Q: What does r²SCAN give for ZrRb2Cl2Br4 (C2/m)?
A: The formation energy from the elements is -2.08 eV atom⁻¹.

Task: estimate the rVV10 result for SbPO2F6 (P-1).
Answer: formation energy from the elements -2.30 eV atom⁻¹

Q: What does mBEEF give for SnOsNbLi (F-43m)?
A: The formation energy from the elements is -0.42 eV atom⁻¹.

Q: What does PET-MAD-S 1.6 (machine-learned potential) give for Cd2Sr2SiGe (P4mm)?
A: The formation energy from the elements is -0.46 eV atom⁻¹.

Q: What does MS0 give for Zr2SiN (R-3m)?
A: The formation energy from the elements is -1.05 eV atom⁻¹.

Q: What does MACE-MPA-0+D3(BJ) (machine-learned potential) give for Y4MgCaO8 (Amm2)?
A: The formation energy from the elements is -3.43 eV atom⁻¹.

Q: What does r²SCAN give for Sn5C4Ge (I-4)?
A: The formation energy from the elements is 0.69 eV atom⁻¹.

Q: What does MACE-MPA-0 (machine-learned potential) give for SnHf2Pb3O9 (P3m1)?
A: The formation energy from the elements is -2.34 eV atom⁻¹.

Task: estimate the rev-vdW-DF2 result for SrHfF6 (Fm-3m) (started as R-3).
Answer: formation energy from the elements -3.96 eV atom⁻¹

Q: What does r²SCAN give for BiCu4Ag4Sb3 (P-43m)?
A: The formation energy from the elements is 0.07 eV atom⁻¹.

Task: estimate the SevenNet-l3i5 (machine-learned potential) result for dolomite-type MgSrC2O6.
Answer: formation energy from the elements -2.18 eV atom⁻¹

Task: estimate the PBEsol result for L12 AlPt3.
Answer: formation energy from the elements -0.71 eV atom⁻¹
In experiments on AlPt3 (P4/mbm), the formation enthalpy is -280 kJ/mol (quoted from the de Boer 1988 and Pretorius 1991 compilations).

Task: estimate the r2SCAN+D3(BJ)-ATM result for AlIn2 (I4/mcm).
Answer: formation energy from the elements 0.09 eV atom⁻¹

Task: estimate the HSE06 result for VMo3Ta2C3 (P3m1).
Answer: formation energy from the elements -0.40 eV atom⁻¹

Task: estimate the HSE06 result for YCsSe2 (R3m).
Answer: formation energy from the elements -1.95 eV atom⁻¹

Q: What does LDA give for ZnCd2STe2 (I-4m2)?
A: The formation energy from the elements is -0.46 eV atom⁻¹.

Task: estimate the r2SCAN+rVV10 result for Zn3CdMg2Te6 (P3m1) (remark: doubtful: it includes the strain energy of another functional's geometry).
Answer: formation energy from the elements -0.48 eV atom⁻¹

Task: estimate the N12 result for V6CuAg3 (Amm2).
Answer: formation energy from the elements 0.18 eV atom⁻¹

Task: estimate the LDA result for CdSnS2 (R-3m).
Answer: formation energy from the elements -0.55 eV atom⁻¹

Task: estimate the OFR2 result for Sc4N2O3 (C2/m) (remark: doubtful: it includes the strain energy of another functional's geometry).
Answer: formation energy from the elements -2.79 eV atom⁻¹

Q: What does r2SCAN+SOC give for Zn2HgCdSe4 (I-4)?
A: The formation energy from the elements is -0.68 eV atom⁻¹.

Task: estimate the HSE06 result for ZrBaAs2O8 (P-3).
Answer: formation energy from the elements -2.32 eV atom⁻¹

Task: estimate the HSE06 result for In2CoY (Cmcm).
Answer: formation energy from the elements -0.21 eV atom⁻¹

Q: What does SevenNet-l3i5 (machine-learned potential) give for Sc2CdO4 (P-42m)?
A: The formation energy from the elements is -2.56 eV atom⁻¹.